crystal; space group; system; functional; average volume per atom [Å³ per atom]; lab value
BaSn; Cmcm; -; revPBE; 41.5; volume 38.53 Å³/atom (diffraction)
Sc2AlN3; C2/m; -; PET-MAD-S 1.6 (machine-learned potential); 10.4; -
cubic perovskite YAlO3; -; -; DFT (LDA); 9.7; YAlO3 (P63/mmc): volume 12.34 Å³/atom (diffraction)
tetragonal WSi2; I4/mmm; -1.5% biaxial strain in the (100) plane; rSCAN; 13.2; unstrained WSi2 (I4/mmm): volume 13.48 Å³/atom (diffraction)